DFT results

cubic perovskite BaNbO3, at 2 GPa
functional: vdW-DF2
K_0: 163 GPa

zinc-blende magnesium telluride, at 3 GPa
functional: PBEsol
orientationally averaged effective hole mass (harmonic average): 0.406 mₑ

Pb7Se6Te (C2/m, #12)
functional: mTASK
remark: doubtful
orientationally averaged effective hole mass (harmonic average): 0.163 mₑ

Cd3STe2 (Imm2, #44)
functional: r2SCAN
calculated energy gap: 0.98 eV

KScIn2Br6 (R3), R3 order with 100% unlike pairs
functional: HSE06
mean atomic volume: 37.3 Å³/atom

AgLaNi4 (F-43m, #216), on the lattice of LaPt4Ag
functional: PBEsol
net magnetic moment μ: 0.22 μB/atom

AuIn4Ni3Sr4 (Pm, #6)
functional: r2SCAN
mean atomic volume: 24.1 Å³/atom

Al2FeTa6 (P-62m, #189)
functional: LDA
remark: doubtful: it includes the strain energy of another functional's geometry
heat of formation: -0.16 eV/atom

Ba4CaO5 (I4/m, #87)
functional: rigid-ion Morse (force field)
mean atomic volume: 19.3 Å³/atom

La2YNi9 (R-3m)
functional: SOGGA
DOS near E_F (about ±0.4 eV): 1.013 states/eV per atom

CuPtNi2Al2 (Amm2)
functional: r2SCAN
DOS near E_F (about ±0.2 eV): 0.410 states/eV per atom

cubic strontium chloride
functional: r²SCAN+D3(BJ)
ΔE relative to P63/mmc: -149.0 meV/atom

Si4Ta5V (P4/m, #83)
functional: PET-OMat-S (machine-learned potential)
heat of formation: -0.55 eV/atom

As3Ca2CsMg2 (Pmmm, #47)
functional: r2SCAN
D_calc: 3.179 g/cc
average nearest-neighbor distance: 2.924 Å
length of lattice vector a: 4.581 Å
unit cell dimension b: 4.996 Å
lattice constant c: 11.10 Å
avg. NN distance at the Ca site (4 neighbors): 2.868 Å

N3Zr4 (Cmmm, #65)
functional: HSE06
remark: doubtful: it includes the strain energy of another functional's geometry
heat of formation: -1.68 eV/atom

Ni7W (P-6m2, #187)
functional: SOGGA11
mean atomic volume: 12.1 Å³/atom

hexagonal lanthanum oxysulfide, -3% uniaxial strain along [1-100]
functional: LDA
strain energy per atom: 7.189 meV/atom
tension-positive uniaxial stress: -3.940 GPa

Ba3N3Si (R-3, #148)
functional: SCAN
remark: doubtful: it includes the strain energy of another functional's geometry
heat of formation: -0.95 eV/atom

NiRu5Si6 (C2/m, #12), +2% uniaxial strain along [010]
functional: r2SCAN
calculated energy gap: 0.00 eV

HSbSe2 (C2/m)
functional: PET-OMat-S+D3(BJ) (machine-learned potential)
isotropic shear modulus μ (Hill approximation): 7.12 GPa
modulus of elasticity (Hill average): 19.08 GPa
Hill-averaged Poisson ratio: 0.339

CoGa4La2Ru3 (P-4m2, #115)
functional: vdW-DF3-opt2
DOS near E_F (about ±0.2 eV): 0.503 states/eV per atom

Ba2NiO6Pt (Fm-3m, #225)
functional: SCAN
net magnetic moment μ: 0.40 μB/atom

La3NbO7 (Cmcm, #63), +3.6% shear strain between [001] and [100]
functional: MN15
calculated energy gap: 6.29 eV
experiment: unstrained La3NbO7 (phase not stated): band gap = 3.9 eV (powder)

Cu9In2Ge (I4/mmm), I4/mmm order with 67% unlike pairs
functional: PBEsol
heat of formation: 0.02 eV/atom

CdHfO6Sc2 (P-6m2, #187)
functional: HSE06
remark: doubtful: it includes the strain energy of another functional's geometry
heat of formation: -2.86 eV/atom

IrRhGe4 (P4/mmm)
functional: rMGGAC
DOS near E_F (about ±0.2 eV): 0.359 states/eV per atom

Al4CoNi (P3m1, #156)
functional: PBEsol
mean atomic volume: 13.4 Å³/atom

tetragonal YNbO4 (I41/a), +2% biaxial strain in the (001) plane, other dimensions held
functional: r2SCAN
average nearest-neighbor distance: 1.966 Å
min. O–1NN distance: 1.881 Å
longest O bond length in the first coordination shell: 1.881 Å

hexagonal Gd2O3 (P-3m1), +1.5% biaxial strain in the (10-10) plane
functional: PBEsol
calculated energy gap: 2.97 eV
experiment: unstrained Gd2O3 (bixbyite, Ia-3): band gap = 5.3 eV

rock-salt SnTe (Fm-3m)
functional: PBEsol
mean atomic volume: 31.0 Å³/atom
experiment: volume = 31.11 Å³/atom (diffraction)

Cu4LiZr (F-43m, #216)
functional: r2SCAN
heat of formation: -0.11 eV/atom

Se (C2221), -2% uniaxial strain along [010]
functional: QSGW
calculated E_g^dir: 2.364 eV
experiment: unstrained Se (P3221): smallest direct gap = 1.95 eV (at an unstated temperature)